## ThOHCl [R-3m], neutral oxygen vacancy defect, 32-site supercell, all Δμ = 0 relative to the elemental phases
r2SCAN+D4 results
defect formation enthalpy ΔH$_f$: 6.48 eV

## SrMgBi$_2$ [I4/mmm]
HSEsol results
calculated energy band gap: 0.00 eV

## Sc$_3$Pt$_2$In (101) surface [P4/mmm], 6.3 Å slab
PET-OMat-S (machine-learned potential) results
surface energy σ: 1.29 J/m²

## CZTS [Pmc2$_1$]
r2SCAN+SOC results
formation enthalpy: -0.54 eV atom⁻¹
expt.: Cu2ZnSnS4 (I-4): formation enthalpy -468 kJ/mol (at 298 K, by reaction calorimetry from simple sulphides)